Calculated properties

| compound | space group | case | functional | remark | result | lab value |
|---|---|---|---|---|---|---|
| TaAsCl | R3m | sheet, 2 layers | r2SCAN | - | DOS within ~0.2 eV of EF 0.457 states/eV per atom | - |
| Pt2Sn3(0001) slab | No. 194 | 19.5 Å thick layer | r2SCAN | - | vacuum work function 4.0 eV | - |
| ordered Sn0.375Ge0.625 | No. 38 | - | LAK | - | calculated bandgap energy 0.0 eV | - |
| NiAs-type NiTe | P63/mmc | (11-20) surface, 9.9 Å film | PBEsol | - | surface formation energy 0.7 J m⁻² | - |
| ordered PtGe0.5Si0.5 | - | film with its surfaces parallel to the (100) planes, thickness: approx. 7 Å, indexing: ordered cell | PBEsol | - | DOS within ~0.2 eV of EF 0.389 states/eV per atom | - |
| Au | - | (111) film, about 12 Å thick, with Pd for the outermost Au | PBE | doubtful | DOS within ~0.2 eV of EF 0.566 states/eV per atom | - |
| V2HfSi | No. 225 | neutral vacant Si site, supercell size: 32 atoms | PBEsol | - | net spin magnetization integrated over the cell 0.003 Bohr magnetons; highest spin moment of any atom 0.000 Bohr magnetons | - |
| AlB3P2Sb2 | Cmm2 | neutral P vacancy, 32-atom cell | r2SCAN | - | average outward displacement of the defect's nearest neighbors -0.483 Å; greatest distance moved by any host atom 2.260 Å | - |
| SnPb2SiCGe3 | Amm2 | - | r2SCAN | - | DOS within ~0.2 eV of EF 0.113 states/eV per atom | - |
| tetragonal WSi2(110) slab | - | 11.4 Å thick layer | r2SCAN | - | vacuum work function 4.3 eV | WSi2 (I4/mmm): work function 4.7 eV (approximate mid-value of reported values) |
| GeSb2SeTe3 | No. 160 | two-dimensional crystal, 1L nanosheet | HSE06 | doubtful | electron affinity 5.0 eV | - |
| Ba2TiZrO6 | No. 225 | Bi atom occupying a Zr lattice site, 1 in every 4 substituted | PBEsol | doubtful | net spin magnetization integrated over the cell 0.406 Bohr magnetons; highest spin moment of any atom 0.087 Bohr magnetons | - |
| In4GaP4As | No. 8 | neutral As-on-P antisite (site 3 of 4), 30-atom supercell, elemental reference states | LAK | doubtful: it includes the strain energy of another functional's geometry | defect formation energy -0.1 eV | - |
| Sn2PtS3Se3 | No. 8 | neutral vacant Se site (site 1 of 3), 36-atom supercell, elemental reference states | rVV10 | doubtful: it relaxed to a cell whose proportions differ from the given one's by over 8% | defect formation energy 1.5 eV | - |
| t-BaSnF4 | - | neutral vacant F site (next to 1 Sn), supercell size: 24 atoms | vdW-DF-cx | doubtful | net spin magnetization integrated over the cell 0.333 Bohr magnetons; highest spin moment of any atom 0.147 Bohr magnetons | - |
| ordered Rb3P0.5As0.5(11-20) slab | No. 187 | 12.2 Å thick layer | PBE | - | mean distance to the closest neighbouring atom 3.456 Å; separation of the film's two opposite outermost atomic planes 10.54 Å; smallest interatomic separation 3.309 Å | - |
| Ruddlesden-Popper Ba2SnO4(001) slab | - | 19.8 Å thick layer | PW91 | - | ionization energy 3.8 eV | - |
| CuO(101) slab | No. 131 | 7.6 Å thick layer | PBE | - | surface formation energy 0.8 J m⁻² | - |
| MoN | No. 194 | - | PET-MAD-S 1.6 (machine-learned potential) | - | atomic volume 10 A^3/atom | MoN (P63mc): volume 10.01 Å³/atom (diffraction) |
| Pd3CuSn4 | P-3m1 | (10-10) surface, 3.6 Å film | r2SCAN+D3(BJ)-ATM | - | vacuum work function 4.5 eV | - |
| TiCrCo4 | No. 216 | W atom occupying a Ti lattice site, 1 in every 4 substituted | PBE | - | ΔE_sub 1.0 eV | - |
| orthorhombic PtSi(010) slab | - | 3.6 Å thick layer | PET-OMat-S (machine-learned potential) | - | surface formation energy 1.1 J m⁻² | - |
| MoSi2-type AlAu2 | No. 139 | neutral vacant Au site, supercell size: 27 atoms | PBE | - | DOS within ~0.4 eV of EF 0.288 states/eV per atom | - |
| LiZn | No. 123 | neutral vacant Zn site, supercell of 32 atoms, under zinc-rich conditions | PBEsol | - | defect formation energy 0.4 eV | - |
| TlI | No. 63 | two-dimensional crystal, layer count 4 | PBE | - | electron affinity 2.8 eV | TlI (Cmcm): electron affinity 3 eV |
| W3S5Te | Cm | sheet, 1 layer | revPBE | doubtful | directionally averaged hole effective mass (harmonic mean) 0.503 m₀ | - |
| CaFeP2O7 | No. 2 | Ge atom occupying a P lattice site (site 1 of 2), 1 in every 8 substituted | r2SCAN | doubtful: it includes the strain energy of another functional's geometry | ΔE_sub 2.0 eV | - |
| VCoSi(100) slab | No. 62 | 6.0 Å thick layer | PBE | - | vacuum work function 4.8 eV | - |
| TaNbAsP | No. 44 | - | r2SCAN | - | ΔEf -0.9 eV/atom | - |
| SnSSe | No. 156 | two-dimensional crystal, 1L nanosheet | BLYP+D3 | doubtful | ionization energy 5.9 eV | - |
| pyrite-type NiS2(001) slab | No. 205 | 5.5 Å thick layer | PBE | doubtful: it includes the strain energy of another functional's geometry | surface formation energy 0.1 J m⁻² | - |
| TaIrSi2(100) slab | No. 31 | 6.2 Å thick layer | MACE-MPA-0 (machine-learned potential) | - | surface formation energy 1.4 J m⁻² | - |